Simulation summary

compound & space group & case & method & remark & result & experiment \\
\hline
Nb$_{3}$Rh & Fm$\bar{3}$m & - & HSE06 & - & computed bandgap 0.00 eV & Nb3Rh (A15, Pm-3n): band gap = 0 eV (a metal, no gap) \\
Mg3BN3 & P4/mmm & at 12 GPa & r2SCAN & - & atomic volume 9.8 Å³/atom & Mg3BN3 (P63/mmc) at ambient pressure: volume = 12.46 Å³/atom (diffraction) \\
GaAl2BAs4 & R3m & - & TASK & - & computed bandgap 0.78 eV & - \\
Fr4Br3I & Cmmm & - & LC-ωPBE & - & elastic Debye temperature θ$_{D}$ 85.78 K & - \\
Pt (platinum) & I4/mmm & - & TPSS & - & DOS within ~0.2 eV of E$_{F}$ 1.145 states/eV per atom; mean Fermi velocity ⟨v$_{F}$⟩ 6.414 10⁵ m/s & - \\
KRbNaInF$_{6}$ & F$\bar{4}$3m & - & DD-PBE0 & - & computed bandgap 11.28 eV & - \\
Rb$_{3}$SeF & Pm$\bar{3}$m & - & LDA (VWN) & - & computed bandgap 1.64 eV & - \\
rock-salt lead telluride & - & +1.5% uniaxial strain along [110] & DSH & - & computed bandgap 0.88 eV & unstrained PbTe (rock-salt, Fm-3m): band gap = 0.3 eV \\
NaLiZnSiSe4 & Pc & - & PBEsol+D3(BJ) & - & ΔE$_{f}$ -0.74 eV per atom & - \\
NbPO$_{5}$ (niobium oxyphosphate) & P4/nmm & - & SevenNet-0+D3(BJ) (machine-learned potential) & - & minimum optical phonon frequency ω$_{min}$ at the Γ point (imaginary modes negative) -51.61 1/cm & - \\
BaSrC$_{2}$O$_{6}$ & Pm & - & r2SCAN & doubtful & average electron effective mass 1.43 m₀ & - \\
β-molybdenum monoboride & - & - & LDA & - & atomic volume 10.0 Å³/atom & MoB (I41/amd): volume = 10.23 Å³/atom (diffraction) \\
TaNbMo$_{3}$ & R3m & - & vdW-DF-cx & - & DOS within ~0.2 eV of E$_{F}$ 0.537 states/eV per atom & - \\
MnInCd & Pmmm & - & PBEsol & doubtful & lattice parameter c 5.811 Å & - \\
HfCoNiSi$_{3}$ & R3m & +1% biaxial strain in the (0001) plane, other dimensions held & PET-OMAD-S (machine-learned potential) & without LO-TO splitting & ω$_{max}$(Γ) 338 1/cm & - \\
V5Pd & Cmmm & -0.75% uniaxial strain along [001] & PBEsol & - & atomic volume 13.1 Å³/atom & - \\
Hf$_{2}$TaN$_{2}$ & R$\bar{3}$m & - & OFR2 & - & ΔE$_{f}$ -1.32 eV per atom & - \\
AgPdSn & Imm2 & - & PET-OMat-S (machine-learned potential) & - & bulk modulus B 92 GPa & - \\
CaAu$_{2}$InS$_{4}$ & I$\bar{4}$2m & - & HSE06 & - & minimum optical phonon frequency ω$_{min}$ at the Γ point (imaginary modes negative) 19.56 1/cm & - \\
MoRh$_{6}$Si & P4/mmm & - & PET-OMAD-S (machine-learned potential) & - & minimum optical phonon frequency ω$_{min}$ at the Γ point (imaginary modes negative) 92.00 1/cm & - \\
RhPt$_{5}$ & Cmmm & +3% biaxial strain in the (010) plane & MACE-MPA-0 (machine-learned potential) & - & minimum optical phonon frequency ω$_{min}$ at the Γ point (imaginary modes negative) 87.41 1/cm & - \\
TaMoAsP & Imm2 & on the lattice of TaNbAsP & r2SCAN & - & avg. NN distance r$_{NN}$ 2.543 Å; average Mo-site bond length (6 nearest neighbors) 2.563 Å & - \\
Ti$_{6}$GaSb & Pm$\bar{3}$ & - & r2SCAN & - & ΔE$_{f}$ -0.38 eV per atom & - \\
Mg$_{2}$RuSn & P6$_{3}$/mmc & - & vdW-DF2 & - & DOS within ~0.2 eV of E$_{F}$ 0.659 states/eV per atom & - \\
RbNa$_{4}$CuO$_{2}$Se & P4/mmm & - & LDA & - & average electron effective mass 0.58 m₀ & - \\
IrRhSn$_{4}$ & P4/mmm & - & MS-B86bl & - & DOS within ~0.2 eV of E$_{F}$ 0.380 states/eV per atom & - \\
ScS (scandium monosulfide) & P6$_{3}$/mmc & - & r2SCAN+rVV10 & - & DOS within ~0.4 eV of E$_{F}$ 0.586 states/eV per atom & - \\
Ca$_{2}$ReNi$_{2}$ & C2/m & on the lattice of Ca2MnNi2 & PBEsol+DMFT & - & largest paramagnetic-state d-shell local moment at long times 0.086 μ_B; largest equal-time local magnetic moment of any d shell 0.995 μ_B; quasiparticle mass renormalization 1.173 & - \\
PbSnSeS & Pmm2 & - & PBEsol & - & ΔE$_{f}$ -0.49 eV per atom & - \\
Ge$_{3}$Se$_{4}$O$_{2}$ & P1 & +2.4% biaxial strain in the (010) plane & GW (G₀W₀@r2SCAN) & - & computed bandgap 2.53 eV & - \\
ScSnTe & P4/nmm & at 2 GPa & r2SCAN-L & - & DOS within ~0.2 eV of E$_{F}$ 0.487 states/eV per atom & - \\
YSc$_{2}$InN$_{4}$ & P$\bar{4}$2m & - & r2SCAN & - & total (electronic + ionic) dielectric constant 11.9 & - \\